* BSe [R-3m, rhombohedral]: r2SCAN+rVV10 theoretical band gap 2.05 eV
* Nb3Te4 [P63/m]: LDA V/N 24.8 Å³ per atom [expt.: volume 25.69 Å³/atom (diffraction)]
* BiAlTeCl4 [I-4]: a fit to the RPA's screening (on r2SCAN's bands) screening parameter 1.15 Å⁻¹
* ScSmO3 [Pnma, orthorhombic]: PBE0 ε(0) 23.4 [expt.: static permittivity 24 (capacitance at room temperature)]
* Ni5MgB2 [Immm, orthorhombic]: r²SCAN modulus of rigidity 57 GPa, Young's modulus E 154 GPa
* BaLi2Te2 [I4/mmm, tetragonal]: r2SCAN+rVV10 with independent particles and HSE06's gap spread of the absorption onset energy E_onset between polarisations 0.43 eV, high-frequency dielectric constant ε_∞ in the independent-particle approximation 5.92, α(589 nm) 0.01 per μm
* ZnBa4O [Immm, orthorhombic], (130)-oriented surface: r²SCAN E_surf 0.27 J m-2
* Ti3CdN2 [P63/mmc, hexagonal]: r²SCAN V/N 12.7 Å³ per atom
* GaSm2LiO [P4/mmm, tetragonal], (101)-oriented surface: r2SCAN+rVV10 E_surf 1.43 J m-2
* β-GaS: BSE on r2SCAN linear dichroism in S K-edge XAS 0.19 Mb, BSE core-exciton binding energy of the first S K-edge peak 0.5 eV
* V3Ru2NaO12 [P-1, triclinic]: r2SCAN+U heat of formation -1.91 eV atom⁻¹
* NaZn2InTe4 [I-42m]: r²SCAN heat of formation -0.61 eV atom⁻¹